DFT results

LuAlNb2O8 (Cm) / DFT (r2SCAN) / formation energy: -3.15 eV per atom
Ga5N2PAs2 (R3m, #160) / DFT (r2SCAN) / density of states within about 0.2 eV of the Fermi level: 0.055 states/eV per atom
RhPt2Sn intermetallic (P4/mmm, #123), -1.2% uniaxial deformation along [110] / DFT (r2SCAN) / mean transverse strain: 0.359 %
rhombohedral graphite (carbon) (R-3m, #166), +2% uniaxial deformation along [11-20] / rVV10 / volume: 9.1 Å³ per atom; vs experiment: unstrained C (R-3m): volume = 8.74 Å³/atom (diffraction)
AgKSbCl6 (C2, #5) / r2SCAN+SOC / formation energy: -1.12 eV per atom
lutetium scandium indium nitride Lu2Sc2InN5 (R3m, #160) / DFT (PBEsol) / theoretical band gap: 0.32 eV
Ti2ZnGa intermetallic (P4/mmm, #123) / SevenNet-0 (machine-learned potential) (remark: without LO-TO splitting) / highest zone-center phonon: 231 cm⁻¹
strontium hafnate (C2/m, #12) / HISS / theoretical band gap: 6.07 eV; vs experiment: SrHfO3 (cubic perovskite, Pm-3m): band gap = 6.1 eV